First-principles data

Task: estimate the r2SCAN+rVV10 result for RbNaSiO3 in P21.
Answer: volume 14.4 Å³/atom

Q: What does r2SCAN+rVV10 give for VCs3Te2S2 in Fmm2?
A: The density is 3.91 g/cm³, the energy above competing phases is 87 meV/atom and the cohesive energy is 3.48 eV/atom.

Q: What does r²SCAN give for SnPtCe in F-43m?
A: The volume is 25.0 Å³/atom.
Experiment gives SnPtCe (Pna21) a volume of 23.07 Å³/atom (diffraction).

Task: estimate the r²SCAN result for IrOsHfSc in F-43m.
Answer: phonon-limited resistivity at 300 K along the best direction in r2SCAN 10.98 μΩ cm, ratio of the highest to the lowest resistivity by direction in r2SCAN 1, phonon-limited resistivity at 77 K by Ziman's formula 1.63 μΩ cm, rise of the phonon-limited resistivity with temperature at 300 K in r2SCAN 0.37 % per K, Drude lifetime of the electrons at 300 K in r2SCAN 85.2 fs and plasma energy in r2SCAN 2.29 eV